Simulation summary

Within r2SCAN, Ca3NiTcO6 in R-3c is found to have a formation energy of -2.42 eV/atom.

In the lab, Cr2WO6 (P42/mnm) shows a volume of 10.35 Å³/atom (diffraction). trigonal Cr2WO6 in No. 149 was studied in r2SCAN+U, where its volume equals 10.3 Å³/atom.

Within r2SCAN+U+rVV10, trigonal Cs3Fe2Cl9 in No. 164 is found to have a theoretical band gap of 2.24 eV.

Within r2SCAN+U, monoclinic CrVF4 in No. 12 is found to have a formation energy of -2.83 eV/atom.